r2SCAN meta-GGA predicts that orthorhombic germanium (Ge) (Cmmm) has a density of states within about 0.4 eV of the Fermi energy of 0.373 states/eV per atom and a max. Γ phonon freq. (computed cell) of 162.6 cm⁻¹. DFT (PBEsol) gives rhombohedral LuInSe2 (R3m) (+0.5% equibiaxial strain in (0001)) a calculated E_g^dir of 1.392 eV. PET-MAD-S 1.6 (machine-learned potential) gives tetragonal CsAgPo (P4/nmm) (remark: without LO-TO splitting) a highest phonon wavenumber at q = 0 (without LO–TO splitting) of 89 cm⁻¹. HSE06 hybrid DFT gives monoclinic W2Ta3 (C2/m) (remark: without LO-TO splitting) a highest phonon wavenumber at q = 0 (without LO–TO splitting) of 184 cm⁻¹. DFT (PBEsol) gives cubic Ti3Ge (Pm-3n) a volume of 15.5 Å³ per atom. DFT-LDA predicts that hexagonal BaCdGe (P6_3/mmc) has a density of states within about 0.2 eV of the Fermi energy of 0.229 states/eV per atom. DFT (PBEsol) gives tetragonal BaMg2InGa (I4mm) a bulk modulus B of 39 GPa. PET-OMat-S (machine-learned potential) gives tetragonal Na2Mg2SbP (P4/nmm) (superlattice with a 2 + 2 repeat) a bulk modulus B of 32 GPa. HSEsol gives rhombohedral InAu2Sb (R-3m) (+2.4% uniaxial deformation along [1-100]) (remark: doubtful) an energy difference ΔE with respect to the unstrained lattice of -1.093 meV atom⁻¹. RS-DDH predicts that tetragonal Sr4CaTe5 (I4/mmm) has a calculated E_g^dir of 2.827 eV. r2SCAN meta-GGA gives orthorhombic SrCaCdAsSb (Cmc2_1) a hole conductivity effective mass (directional harmonic mean) of 0.313 mₑ and a max. Γ phonon freq. (computed cell) of 216.7 cm⁻¹. DFT (PBEsol) gives orthorhombic PdSbAs (Pmn2_1) (+0.8% equibiaxial strain in (001)) (remark: without LO-TO splitting) a highest phonon wavenumber at q = 0 (without LO–TO splitting) of 228 cm⁻¹. vdW-DF-cx predicts that Sc2HfInC (P4/mmm) (+1% uniaxial strain along [110]) has a density of states within about 0.2 eV of the Fermi energy of 0.409 states/eV per atom, an energy difference ΔE with respect to the unstrained lattice of 1.172 meV atom⁻¹ and a uniaxial stress (tension positive) of 2.022 GPa. r2SCAN+SOC gives tetragonal Au2CdSiS4 (I-42m) a volume of 21.7 Å³ per atom. r2SCAN meta-GGA predicts that orthorhombic RbLiCu2Br4 (I222) has a calculated electronic band gap of 2.45 eV. r2SCAN meta-GGA gives trigonal GaAl2N2P (P3m1) (-1.5% uniaxial deformation along [11-20]) (remark: doubtful) an e-ph coupling constant of 0.117 and a mean free path l_e of conduction electrons at 300 K of 51.89 nm. PET-OMat-S (machine-learned potential) predicts that trigonal La2S2Te (P-3m1) has a lattice thermal conductivity (κ_xx + κ_yy + κ_zz)/3 at 300 K of 3.487 W m-1 K-1, a κ_L perpendicular to c at 300 K of 3.456 W m-1 K-1, a κ_ph ∥ c at 300 K of 3.547 W m-1 K-1 and a Tr(κ_L)/3 at 300 K with zero isotopic mass variance of 3.522 W m-1 K-1. r2SCAN meta-GGA gives KLaTi2O6 (C2/m) a static k value of 16.9. MACE-MPA-0 (machine-learned potential) gives orthorhombic Mo2PtNi (Pmmm) a G_H of 103.6 GPa, an isotropic Young's modulus in the Voigt–Reuss–Hill (VRH) scheme of 274.2 GPa, a Poisson's ratio (Voigt–Reuss–Hill average) of 0.323, a longitudinal wave velocity of the polycrystalline aggregate of 5.555 km s⁻¹, a polycrystalline transverse sound velocity of 2.841 km s⁻¹ and a Θ_D (elastic) of 389.4 K. r2SCAN meta-GGA gives cubic Mn2FeSn (F-43m) a heat of formation of 0.13 eV atom⁻¹. MACE-MPA-0 (machine-learned potential) gives orthorhombic MgTa2S6 (Imm2) (remark: without LO-TO splitting) a highest phonon wavenumber at q = 0 (without LO–TO splitting) of 441 cm⁻¹. r2SCAN meta-GGA gives tetragonal AlB2P2As (I-4m2) a lowest optical phonon frequency at Γ (imaginary shown as negative) of 159.8 cm⁻¹, a lattice thermal conductivity (κ_xx + κ_yy + κ_zz)/3 at 300 K of 128.4 W m-1 K-1, a κ_L perpendicular to c at 300 K of 153.7 W m-1 K-1 and a Tr(κ_L)/3 at 300 K with zero isotopic mass variance of 131.0 W m-1 K-1. optB88-vdW predicts that orthorhombic CaLaCoNi (Amm2) (remark: doubtful: it includes the strain energy of another functional's geometry) has a heat of formation of -0.06 eV atom⁻¹. r2SCAN meta-GGA predicts that orthorhombic La4P3Sb (Cmmm) has a density of states within about 0.2 eV of the Fermi energy of 0.053 states/eV per atom, a G_H of 42.54 GPa, an isotropic Young's modulus in the Voigt–Reuss–Hill (VRH) scheme of 106.0 GPa, a Poisson's ratio (Voigt–Reuss–Hill average) of 0.246, a longitudinal wave velocity of the polycrystalline aggregate of 4.844 km s⁻¹ and a polycrystalline transverse sound velocity of 2.813 km s⁻¹. r2SCAN+D3(BJ) predicts that SnGe7As8Se8 (P2) has a heat of formation of -0.20 eV atom⁻¹. PBEsol+DMFT gives cubic Ni2GaAl (Fm-3m) a max. long-lived d moment (PM state) of 0.043 μ_B, an instantaneous d-shell moment (maximum over sites) of 0.941 μ_B and a quasiparticle mass renormalization of 1.174. r2SCAN meta-GGA gives tetragonal Ta2WZn (P4/mmm) a density of states within about 0.4 eV of the Fermi energy of 0.450 states/eV per atom and a max. Γ phonon freq. (computed cell) of 220.0 cm⁻¹. HSE06 hybrid DFT predicts that tetragonal HfTiMoAg (P4mm) has a volume of 17.8 Å³ per atom. PET-OMat-S (machine-learned potential) gives ScCo2Sn (Fm-3m) (at 5 GPa) a volume of 14.5 Å³ per atom. In experiments on ScCo2Sn (Fm-3m) at ambient pressure, the volume is 14.81 Å³/atom (diffraction). PET-OMat-S (machine-learned potential) gives tetragonal Pd3NiSi2 (P-4m2) a volume of 14.9 Å³ per atom. DFT (PBEsol) gives cubic TaAgCo4 (F-43m) a mass density of 11.96 g/cm^3, a mean NN distance of 2.477 Å, a lattice parameter along the a axis of 6.628 Å and a mean distance between the silver site and the 16 closest atoms of 2.778 Å. DFT (PBEsol) predicts that chalcopyrite magnesium silicon phosphide (sheared by +0.75% between the [100] and [001] axes) (remark: doubtful) has a direction-averaged optical dielectric constant of 8.890 and a n_∞ (orientational average) of 2.982. Experimentally, unstrained MgSiP2 (I-42d) has an electronic permittivity of 7.423 (single crystal, in the basal plane, ellipsometry).